Calculated properties

compound & space group & system & method & remark & result & measured \\
\hline
VFe & P4/mmm, tetragonal & - & LDA (VWN) & - & net spin moment 0.40 μB/atom & VFe (Pm-3m): saturation moment per atom 0.41 μB (saturation magnetisation) \\
Mg$_{2}$PN$_{3}$ & Cmc2$_{1}$, orthorhombic & under biaxial strain of -2.4% in the (100) plane & HSE & - & cell length a 9.874 Å; lattice parameter b 5.506 Å; lattice parameter c 4.580 Å; volumetric mass density 3.244 g/cm3; ⟨d$_{NN}$⟩ 1.764 Å; shortest N nearest-neighbour distance 1.609 Å & Mg2PN3 (Cmc21): a = 9.705 Å (powder X-ray diffraction, on the paper's own axes) \\
U$_{2}$Ni$_{2}$In & P4/mbm, tetragonal & under biaxial strain of +1.6% in the (001) plane & PET-OMat-S (machine-learned potential) & - & strain energy per atom 1.999 meV/atom; average in-plane stress (σ$_{xx}$ + σ$_{yy}$)/2 (tensile > 0) 0.967 GPa & - \\
Ni2AgCu5 & Pmm2 & - & EAM (force field) & - & volume per atom 12.5 Å³/atom & - \\
TiCr$_{2}$S$_{6}$ & C2/m, monoclinic & - & rVV10 & - & volume per atom 18.2 Å³/atom & - \\
Nb$_{2}$Sn & I4/mmm, tetragonal & - & TPSS & doubtful: it includes the strain energy of another functional's geometry & heat of formation -0.21 eV atom⁻¹ & - \\
MnNi$_{4}$ & I4/m, tetragonal & - & MACE-MPA-0 (machine-learned potential) & - & bulk modulus B$_{0}$ 171 GPa & - \\
CsTcCl$_{6}$ & R$\bar{3}$m, rhombohedral & - & PET-MAD-S 1.6 (machine-learned potential) & - & C$_{11}$ 21.89 GPa; C$_{12}$ 12.65 GPa; C$_{13}$ 7.01 GPa; C$_{33}$ 28.40 GPa; C$_{44}$ -0.25 GPa & - \\